Computed values

Compound & Space group & Theory & Volume [Å^3/atom] & experiment \\
\hline
NH4AuI3 & P-1 & r2SCAN+rVV10 & 21.4 & - \\
cubic SrTaO3 & - & r2SCAN & 13.1 & - \\
ScCu2Al & Fm-3m & r2SCAN & 14.6 & - \\
ScTi2AlN & #123 & r2SCAN & 14.9 & - \\
Ti3RhPdIn3 & #174 & r2SCAN & 17.9 & - \\
BaSrZnGe & #216 & r2SCAN & 30.9 & - \\
Ti6FeSb2 & P-62m & r2SCAN & 17.4 & - \\
Bi2Se3 (bismuth selenide) & #12 & r2SCAN+rVV10 & 28.8 & Bi2Se3 (R-3m): volume = 28.38 Å³/atom (diffraction) \\
MgRuTaO6 & #102 & r2SCAN & 11.1 & - \\
Bi2ZnO4 & C2/m & r2SCAN & 15.1 & - \\
ScCo2Ga3 & P6/mmm & r2SCAN & 14.6 & - \\
NaMnVCl6 & #163 & r2SCAN+U & 23.7 & - \\
monoclinic Pt3Si & - & r2SCAN & 14.9 & - \\
LaNb8O14 & #55 & r2SCAN & 12.3 & - \\
PdPtAg2 & #160 & r2SCAN & 16.0 & - \\
Sr2ZrTiO6 & #225 & r2SCAN & 13.0 & - \\
CsNa4Ag3F12 & #204 & r2SCAN & 14.5 & - \\
Sr2CuNiN2 & #47 & r2SCAN & 16.9 & - \\
Au4InSnSb2 & #139 & r2SCAN & 23.1 & - \\
TlHgRhF6 & P312 & r2SCAN & 18.4 & - \\
Ba2IrPdN & #123 & r2SCAN+rVV10 & 24.4 & - \\
YHgPb2 & #123 & r2SCAN & 26.6 & - \\
Cu2Au2Ga & #36 & r2SCAN & 14.9 & - \\
AgNb(AsO4)2 & P-3m1 & r2SCAN & 13.9 & - \\
V4CH3 & #166 & r2SCAN & 8.0 & - \\
Na3MgIr2O6 & #12 & r2SCAN & 10.7 & - \\
Ag2MoI4O14 & C2/c & r2SCAN & 14.8 & volume = 14.80 Å³/atom (293 K, diffraction) \\
SrRuPdAs2 & #119 & r2SCAN & 20.3 & - \\
NbNi5Zn2 & #139 & r2SCAN & 11.8 & - \\
Fr2KCrCl6 & #225 & r2SCAN+U+rVV10 & 30.0 & - \\
Li4TlF7 & #216 & r2SCAN & 13.3 & - \\
C6H12N2O5S & #2 & r2SCAN+rVV10 & 8.2 & volume = 8.58 Å³/atom (100 K, diffraction) \\